Calculated properties

Compound	Space group	System	Functional	Theoretical smallest direct gap [eV]	experiment
W2Mo2S3Te5	Pm	under uniaxial strain of +1.5% in the [100] direction, other dimensions fixed	optB88-vdW	0.664	-
Sc2InN3	I4/mmm	-	GW (G0W0@PBE)	1.579	-
GeTi3O8	P312	ε_[0001] = -1.5%, uniaxial	DFT-HSE06	5.192	-
fluorite cadmium fluoride	Fm-3m	-	HSE06@PBE	5.755	smallest direct gap = 8.4 eV
wurtzite BAs	P63mc	-	DFT-PBEsol	2.130	BAs (F-43m): smallest direct gap = 4.12 eV (298 K, ellipsometry)
Al4AsP3	P-43m	-	HSEsol	1.886	-
trigonal selenium	P3_221	-	GW (G0W0@PBEsol)	1.743	smallest direct gap = 1.95 eV (at an unstated temperature)
MgTiS3	P1	-	DFT (LDA)	0.245	-
ScInGa2O6	P-3m1	(10-10) in-plane biaxial strain of -3%	DFT-HSE06	4.213	-
ordered Mg0.5Zn0.5O	P3m1	under uniaxial strain of -1.5% in the [1-100] direction, other dimensions fixed	HSE06@PBE	3.487	Mg0.5Zn0.5O (alloy, P63mc): band gap = 4.5 eV (film)
KLi2BN2	I4/mmm	-	DFT-PBEsol	3.997	-
InGa2P3	C222_1	lattice parameters set to InGa2As3 values	DFT-r2SCAN	0.959	-